First-principles data

r2SCAN meta-GGA predicts that V_O (q = 0) in Sr2FeIrO6 (space group P-1) (oxygen chemical potential at its upper limit) has a formation energy E_f of 3.20 eV.
r2SCAN meta-GGA gives Ra5Nb5O17 (space group Immm) a net magnetization of 0.00 μB per atom.
RPBE predicts that AlAs(110) has an E_ads(H) from RPBE of 0.80 eV.
DD-r²SCANH with spin-orbit coupling gives SrYCuTe3 (space group Cmcm) an Eg^dir − Eg (DD-r2SCANH) of 0.34 eV.
r2SCAN meta-GGA gives MnPd4Al3 (space group R-3m) a largest local moment of 4.12 μ_B, a magnetisation μ0M of 0.45 T, an abs((N_↑ − N_↓)/(N_↑ + N_↓)) at EF of 12 % and an energy of the lowest non-ferromagnetic order relative to the ferromagnetic state of 8 meV per magnetic atom.
r2SCAN meta-GGA predicts that Ni3Sn-type GdAl3(10-10) has a surface energy γ of 1.16 J/m^2.
r²SCANh gives HfV3O9 (space group Cc) (remark: the magnetic order is undecided) a largest local moment of 0.62 μ_B, a magnetisation μ0M of 0.05 T and an energy of the lowest non-ferromagnetic order relative to the ferromagnetic state of 0.0 meV per magnetic atom.
DD-RSH-CAM with spin-orbit coupling predicts that half-Heusler ScRhTe has a calculated DD-RSH-CAM Eg(min. direct) − Eg(fundamental) of 0.00 eV.
r2SCAN meta-GGA gives Ta3Al (space group Cmcm) a bulk modulus of 189 GPa.
HSE06 hybrid DFT predicts that Ba3InSe4Cl (space group I4/mcm) has a calculated Eg (direct) of 3.37 eV.
r²SCAN+U+rVV10 gives Sr12Mn6O23 (space group P-1) a bulk modulus of 131 GPa.
r²SCAN+rVV10 predicts that SrRh3Zn2(30-31) (space group P6/mmm) has a surface energy γ of 1.74 J/m^2.
r2SCAN meta-GGA gives Sr2ErMoO6 (space group P21/c) (remark: 4f moments left out; the magnetic order is undecided) a largest local moment of 0.52 μ_B, a magnetisation μ0M of 0.09 T and an energy of the lowest non-ferromagnetic order relative to the ferromagnetic state of 2 meV per magnetic atom.
r2SCAN meta-GGA gives the (010) surface of Cs2KAuGe4 (space group Pmmn) a surface energy γ of 0.22 J/m^2.
r2SCAN meta-GGA predicts that the (101) surface of Sc6Co2Al (space group Immm) has an electron work function of 3.85 eV.
the study of a defect (r²SCAN+rVV10, against HSE06's band edges) gives Ni_i in beta-SnS (space group Cmcm) a mid-gap defect formation energy in the most favourable chemical-potential limit of 0.93 eV and an energy to form the interstitial from its elemental reservoir at a mid-gap Fermi level of 0.54 eV.
r2SCAN meta-GGA gives Zr4SiAs(010) (space group Pmc21) a surface energy γ of 1.52 J/m^2.
HSE06 hybrid DFT predicts that Ca4As2S (space group I4/mmm) has a heat of formation of -1.35 eV per atom.
r2SCAN meta-GGA predicts that Zr5Pb3Sn(0001) (space group P63/mcm) has an electron work function of 3.70 eV.
r2SCAN meta-GGA predicts that HfTa3C2(0001) (space group P-3m1) has an adsorption energy of the undissociated H2 molecule with the r²SCAN meta-GGA of -0.62 eV.
r2SCAN meta-GGA predicts that GdPdCd (space group P-62m) (remark: the magnetic order is undecided) has a net magnetization of 2.50 μB per atom. Experiment gives it a saturation moment per atom of 2.433 μB (4.2 K, magnetization at 5 T).
r2SCAN meta-GGA predicts that Na2Ti3O7 (space group P21/m) has a calculated bandgap of 3.57 eV. When it is measured, the optical gap is 3.7 eV (pristine, undoped, UV-vis diffuse reflectance).
r2SCAN meta-GGA gives Pt2Cu (space group P-3m1) a heat of formation of -0.12 eV per atom.
r²SCAN+rVV10 predicts that Zn3BeSe4(110) (space group I-42m) (against: TiO2) has an ionization potential (semilocal DFT) of 5.99 eV and a semi-local DFT electron affinity (EA) of 3.43 eV.